Calculated properties

crystal  symmetry  system  method  remark  result  observed
rutile titanium dioxide  -  ε_[001] = -2.4%, uniaxial  GFN1-xTB (tight binding)  -  mean electron effective mass 1.11 electron masses  unstrained TiO2 (anatase, I41/amd): electron mass = 1 m_e (approximate)
VBiSe4  P-6m2  -  optB88-vdW  -  density of states at the Fermi level 0.444 states/eV per atom; spin polarisation near the Fermi level 21.02 %; largest spin moment on one atom 1.220 μB  -
NbZr5N6  P-3m1  -  DFT (r2SCAN)  -  formation energy -1.85 eV per atom  -
BiSbTe3  C2/m  -  DFT-PBEsol  doubtful  density of states within about 0.2 eV of the Fermi level 0.045 states/eV per atom  -
MnPtAs  F-43m  -  DFT (r2SCAN)  -  net magnetic moment 1.37 μB per atom  -
ordered Sc0.75Al0.25N  R-3m  -  CHGNet 0.3.0 (machine-learned potential)  -  volume 10.7 Å³ per atom  -
Bi2FeAlO6  R3  -  MACE-MPA-0 (machine-learned potential)  -  shear modulus (Hill average) 48.39 GPa; Young's modulus (Hill average) 125.8 GPa; elastic constant C11 220.6 GPa; elastic constant C12 106.3 GPa; elastic constant C13 38.18 GPa; elastic constant C33 164.8 GPa  -
Ge7C  P3m1  -  DFT-PBEsol  -  formation energy 0.35 eV per atom  -
MoWS2Se2  Pm  -  r2SCAN+D3(BJ)  doubtful: it includes the strain energy of another functional's geometry  formation energy -0.85 eV per atom  -
PdCo  P-3m1  -  MACE-MPA-0 (machine-learned potential)  -  formation energy 0.05 eV per atom  -
ordered Ni2Ge0.5Si0.5  Pmn21  ε_[010] = -1%, uniaxial  PET-MAD-S 1.6 (machine-learned potential)  -  volume 11.0 Å³ per atom  -
Ni2PtFe  Pmma  -  DFT-PBE  -  density of states within about 0.2 eV of the Fermi level 0.769 states/eV per atom; spin polarisation near the Fermi level -56.03 %; largest spin moment on one atom 2.963 μB  -
NiCoSi4  R-3m  (0001) biaxial strain, ε = -2.4%  GFN1-xTB (tight binding)  doubtful: it relaxed to a cell whose proportions differ from the given one's by over 8%  volume 15.1 Å³ per atom  -
Mo2ZrN3  Immm  -  WC  -  formation energy -1.06 eV per atom  -
Cs2AgTaS4  Fddd  +2% uniaxial strain along [001]  DFT-PBEsol  -  lattice constant a 5.872 Å; lattice constant b 13.97 Å; lattice constant c 24.89 Å; density 4.445 g/cm³; mean distance to the nearest neighbour 2.625 Å; shortest distance from Ta to its first shell of neighbours 2.290 Å  Cs2AgTaS4 (Fddd): a = 5.976, b = 14.098, c = 24.61 Å (diffraction, on the paper's own axes)
In2GaBAs4  I-4  +2% biaxial strain in the (100) plane, other dimensions held  DFT-PBEsol  -  mean distance to the nearest neighbour 2.310 Å; shortest distance from As to its first shell of neighbours 2.131 Å; longest distance from As to its first shell of neighbours 2.133 Å  -